Calculated properties

Calculations on Sn1 Te8 V4 (space group F-43m, no. 216) with HSE yield a calculated E<sub>g</sub> of 0.0 eV.
With r2SCAN shifted to the HSE06 gap, we obtain for Ba3 O4 Sn1 (space group Pmn2<sub>1</sub>, no. 31) a direct-transition absorption onset at α = 1 × 10⁴ cm⁻¹ of 3.57 eV, a calculated absorption onset relative to the band gap of 0.68 eV, a direct-transition absorption onset at α = 10 × 10⁴ cm⁻¹ of 3.69 eV, a direct contribution to the absorption coefficient at 589 nm of 0.00 per μm and an ideal solar cell efficiency for a 0.5 μm thick absorber with direct absorption only of 0.8 %.
With r²SCAN, we obtain for Ga4 Yb1 (space group I4/mmm, no. 139) a gallium 4p occupation number per atom of 2.1 and a mean energy of the filled gallium 4p states measured from the Fermi level of -4.01 eV.
With r²SCAN, we obtain for La2 Ni1 P3 Rh4 (space group P-4m2, no. 115) a lanthanum 5d occupation number per atom of 2.2, a mean energy of the filled lanthanum 5d states measured from the Fermi level of -3.04 eV, a lanthanum 4f occupation number per atom of 0.2, a mean energy of the filled lanthanum 4f states measured from the Fermi level of -2.27 eV, a nickel 3d occupation number per atom of 8.8 and a mean energy of the filled nickel 3d states measured from the Fermi level of -1.94 eV.
Calculations on Ga1 In1 Se2 Te2 Zn1 (space group P1, no. 1) with r2SCAN+rVV10 yield an electron effective mass along a direction 18° from [01−1] of 0.14 mₑ, an electron effective mass along a direction 23° from [1−10] of 0.15 mₑ and an effective mass of electrons at an angle of 15° to the normal of the ab plane of 0.25 mₑ.
With r2SCAN+rVV10, we obtain for K2AuSbBr6 (space group P1) an energy above the convex hull of 66 meV atom⁻¹, a crystal binding energy relative to isolated atoms of 2.79 eV/atom, a D<sub>calc</sub> of 4.31 g/cm³ and a formation energy per atom including spin-orbit coupling of -1.040 eV/atom.
Calculations on Cl2 Cr1 F2 In2 (space group P-1, no. 2) with r2SCAN+U+rVV10 yield a net magnetic moment μ of 0.0 Bohr magnetons per atom.
With r²SCAN, we obtain for La2Y2Ru (space group C2/m) a net magnetic moment μ of 0.1 Bohr magnetons per atom.
With r2SCAN+rVV10, we obtain for Cd3 Cl3 P1 (space group P-3m1, no. 164) an in-plane electron effective mass m*<sub>ab</sub> of 0.27 mₑ and an electron mass parallel to the c-axis of 0.30 mₑ.
With r²SCAN, we obtain for HfZr2Ir2CuAl3 (space group Amm2) a calculated E<sub>g</sub> of 0.0 eV.
Calculations on Al2 Sc8 Sn1 (space group C2/m, no. 12) with r²SCAN yield a worst-axis ρ<sub>0λ</sub> of 52.9 ×10⁻¹⁶ Ω m².
Calculations on Cl6 Ti1 V1 (space group P-31m, no. 162) with r2SCAN+U+rVV10 yield an electron DOS effective mass of 7.0 mₑ, an effective density of states for electrons at T = 300 K of 4.7e+20 per cm³, an energy distance to the next-lowest conduction band with the same spin orientation of 0.29 eV, an effective mass of a hole (m*<sub>h</sub>) of 33 mₑ, a valence-band density-of-states effective mass of 25 mₑ and an effective density of states in the valence band at 300 K of 3.2e+21 per cm³.
Calculations on Mg7Au2 (space group P-3m1) with r²SCAN yield a shortest Mg–Au bond length of 2.69 Å and a shortest Mg–Mg distance of 2.87 Å.
With r²SCAN, we obtain for LaSnSbO6 (space group P312) a G of 57.9 GPa, a modulus of elasticity in tension of 153 GPa, a Poisson's ratio ν of 0.32, a D<sub>calc</sub> of 6.13 g/cm³, a modulus of hydrostatic compression of 134 GPa and an A^U of 0.72.
Calculations on Cr1 Ge1 Mn1 Ru1 (space group F-43m, no. 216) with r²SCAN yield a compression modulus of 164 GPa.
Calculations on Ru1 Sn1 Y1 (space group P4/nmm, no. 129) with r²SCAN yield an yttrium 4d occupation number per atom of 2.0, a mean energy of the filled yttrium 4d states measured from the Fermi level of -2.21 eV, a ruthenium 4d occupation number per atom of 7.5, a mean energy of the filled ruthenium 4d states measured from the Fermi level of -2.06 eV, a tin 5s occupation number per atom of 1.3 and a mean energy of the filled tin 5s states measured from the Fermi level of -7.92 eV.
Calculations on ZrGeTeSe3 (space group Cmc21) with r2SCAN+rVV10 yield a zirconium 4d occupation number per atom of 2.9, a germanium 4s occupation number per atom of 1.6, an occupied Ge 4s band center relative to the valence band maximum of -8.15 eV, a germanium 4p occupation number per atom of 2.2, a tellurium 5s occupation number per atom of 1.8 and an occupied Te 5s band center relative to the valence band maximum of -11.34 eV.
Calculations on Br6 Cl1 Nb3 S1 (space group P3m1, no. 156) with r2SCAN+rVV10 yield an electron effective mass of 3.10 mₑ.
Calculations on La1 O6 Sb1 Zr1 (space group P-31c, no. 163) with r²SCAN yield a volume per atom of 15 A^3/atom.
Calculations on scheelite-type scandium orthovanadate (space group I4<sub>1</sub>/a, no. 88) with r²SCAN yield a volume per atom of 10 A^3/atom. Measurements on ScVO4 (I41/amd) find a volume of 11.79 Å³/atom (296 K, diffraction).
With r2SCAN+U shifted to the HSE06 gap, we obtain for Cr2UO6 (space group P-31m) a n<sub>⊥c</sub> (λ = 589 nm) of 2.55 and a refractive index along the c axis at 589 nm of 2.62.
With r²SCAN, we obtain for La3 Sn1 (space group Pm-3m, no. 221) an electric field gradient V<sub>zz</sub> at La of 13.4 ×10²¹ V/m², a η<sub>Q</sub>(La) of 0.00, a La quadrupolar coupling constant C<sub>Q</sub> (absolute value) of 66.8 MHz, a highest zero-field quadrupole resonance frequency of the La nuclei of 14.3 MHz and an electric field gradient V<sub>zz</sub> at Sn of 0.00 ×10²¹ V/m².
With r²SCAN, we obtain for ScFe3Ge2 (space group P6/mmm) a real relative permittivity (n² − k²) at 633 nm of -0.84 and an imaginary permittivity ε″ at 633 nm of 24.
With r²SCAN, we obtain for Ca5 N6 Si2 (space group C2/m, no. 12) a silicon 3p occupation number per atom of 1.1, an occupied Si 3p band center relative to the valence band maximum of -3.69 eV, a nitrogen 2p occupation number per atom of 4.7 and an occupied N 2p band center relative to the valence band maximum of -2.00 eV.